tetragonal Ta-Nb-W-Mo compound TaNbWMo (space group I4/mmm) by DFT (r2SCAN) → DOS within ~0.4 eV of EF 0.716 states/eV per atom, largest normal-mode wavenumber at the simulation cell's Brillouin-zone center 248.4 1/cm, energy of mixing ΔE_mix (reference states: Ta2WMo and Nb2WMo, both in space group P4/mmm) -0.428 meV per atom
cubic Ba2ZrSnO6 (barium zirconium tin oxide) (space group Fm-3m), at 3 GPa by hybrid DFT (HSE06) → calculated lowest direct band-gap energy E_dir 6.149 eV; vs experiment: BaZr0.5Sn0.5O3 (alloy, Pm-3m) at ambient pressure: band gap 4.2 eV (UV-vis diffuse reflectance at room temperature)
rhombohedral InGaN2 (indium gallium nitride) (space group R-3m) by LAK → volume 11.3 Å^3/atom
Ag5In (space group P-62m) by vdW-DF3-opt1 → volume 17.6 Å^3/atom